Calculated properties

Formula & Symmetry & Case & experiment & Theory & Remark & Result \\
\hline
Fe-Co-Ni compound FeCoNi & P2/m, monoclinic & +0.8% uniaxial strain parallel to [001] & - & DFT-PBEsol & - & mean density of states in a window of roughly ±0.2 eV centred on E$_{F}$ 0.815 states/eV per atom; spin polarisation of the electronic states near the Fermi level -61.92 %; largest local magnetic moment (spin contribution) 2.642 μB \\
TaNbSb2O10 & Pm & - & - & vdW-DF-C09 & - & hole eff. mass (directional harmonic avg.) 2.582 mₑ \\
manganese selenide MnSe & P6$_{3}$/mmc, hexagonal & - & MnSe (P63mc): volume 24.70 Å³/atom (diffraction) & revPBE & not the ground state & average volume per atom 20.5 Å3/atom \\
O4 Si1 Zr1 & Cm, monoclinic & - & - & DFT-PBEsol & - & electron effective mass m* 0.67 mₑ \\
manganese selenide Mn$_{3}$Se$_{2}$ & P4mm, tetragonal & - & - & PET-OMat-S (machine-learned potential) & - & lowest q = 0 optical phonon frequency ν$_{opt}$ (minus sign if imaginary) 91.01 cm-1 \\
Hf1 O4 Si1 & Cmmm, orthorhombic & - & Hf1 O4 Si1 (I41/amd): formation enthalpy -2050 kJ/mol (powder, 298 K, drop solution calorimetry) & DFT-PBE & - & E$_{f}$ -2.92 eV per atom \\
Ni-Fe compound NiFe & Pm$\bar{3}$m, cubic & - & Fe0.5Ni0.5 (alloy, Fm-3m): ordered moment 2.6 μB (for Fe, neutron diffraction and magnetometry) & DFT-PBEsol & - & mean density of states in a window of roughly ±0.2 eV centred on E$_{F}$ 1.598 states/eV per atom; avg. Fermi velocity v$_{F}$ 2.603 10⁵ m/s; spin polarisation of the electronic states near the Fermi level -79.03 %; largest local magnetic moment (spin contribution) 2.727 μB \\
rhombohedral Bi$_{2}$Se$_{3}$ & - & at p = 1.5 GPa & Bi2Se3 (tetradymite type, R-3m) at ambient pressure: band gap 0.28 eV & PBE+D3(BJ) & doubtful: the gap is so narrow that the bands may be crossed or inverted & calculated E$_{g}$^dir 0.044 eV \\